Computed values

compound; symmetry; case; experimental value; method; result
WMo2CrN4; P3m1, No. 156; -4.5% uniaxial strain along [0001]; -; DFT (PBE); average DOS within approximately ±0.2 eV of the Fermi level 0.508 states/eV per atom
Nb3Hf2C2N3; Imm2; -; -; LAK; average DOS within approximately ±0.2 eV of the Fermi level 0.397 states/eV per atom
PtTiN2; R-3m, No. 166; -; -; PW91; "average DOS within approximately ±0.2 eV of the Fermi level 0.624 states/eV per atom; mean magnitude of the group velocity on the Fermi surface 3.823 10⁵ m/s"
Pd2CuSn; P3m1, No. 156; on the lattice of Ag2CuSn; -; DFT (PBEsol); "average DOS within approximately ±0.2 eV of the Fermi level 0.550 states/eV per atom; mean magnitude of the group velocity on the Fermi surface 5.097 10⁵ m/s"
PtAgIn4; P4/mmm, No. 123; -; -; r2SCAN meta-GGA; average DOS within approximately ±0.2 eV of the Fermi level 0.389 states/eV per atom
SrCaPb2O6; P4/mmm, No. 123; on the lattice of SrCaZr2O6; -; DFT (PBEsol); average DOS within approximately ±0.2 eV of the Fermi level 0.051 states/eV per atom
BaSrRu2O6; P4/mmm; -; -; DFT (PBEsol); "average DOS within approximately ±0.2 eV of the Fermi level 1.077 states/eV per atom; maximum spin magnetic moment on a single atom 0.000 Bohr magnetons"
In2BSb3; Imm2; +2.4% uniaxial strain along [001]; -; DFT (PBEsol); "average DOS within approximately ±0.2 eV of the Fermi level 0.088 states/eV per atom; strain energy Es 3.032 meV atom⁻¹; σ (uniaxial, tension positive) 1.453 GPa"
NbMoS3Se; P3m1; at 1 GPa; -; DFT-LDA; average DOS within approximately ±0.2 eV of the Fermi level 0.457 states/eV per atom
ZrSnS2Se2; -; 2D sheet; -; DFT (PBE); average DOS within approximately ±0.2 eV of the Fermi level 0.156 states/eV per atom
ZrPtGe2; Pmc21; -; -; DFT (PBE); average DOS within approximately ±0.2 eV of the Fermi level 0.494 states/eV per atom
Hf3Zr2C4N; R3m, No. 160; -; -; LAK; average DOS within approximately ±0.2 eV of the Fermi level 0.138 states/eV per atom
NbWSe2Te2; P-6m2, No. 187; -; -; DFT-LDA; average DOS within approximately ±0.2 eV of the Fermi level 0.527 states/eV per atom
CuMg4As3; P-6m2, No. 187; at 2 GPa; -; DFT (PBE); average DOS within approximately ±0.2 eV of the Fermi level 0.178 states/eV per atom
CaCu5-type LaCo5; P6/mmm; -; ordered moment = 1.6 μB (for Co, 293 K, time-of-flight neutron powder diffraction); r2SCAN meta-GGA; "average DOS within approximately ±0.2 eV of the Fermi level 1.274 states/eV per atom; spin polarisation in the vicinity of the Fermi level -75.91 %; maximum spin magnetic moment on a single atom 1.860 Bohr magnetons"
Co4AgCu3; I4/mmm, No. 139; -; -; DFT (PBE); "average DOS within approximately ±0.2 eV of the Fermi level 0.997 states/eV per atom; spin polarisation in the vicinity of the Fermi level -71.34 %; maximum spin magnetic moment on a single atom 1.802 Bohr magnetons"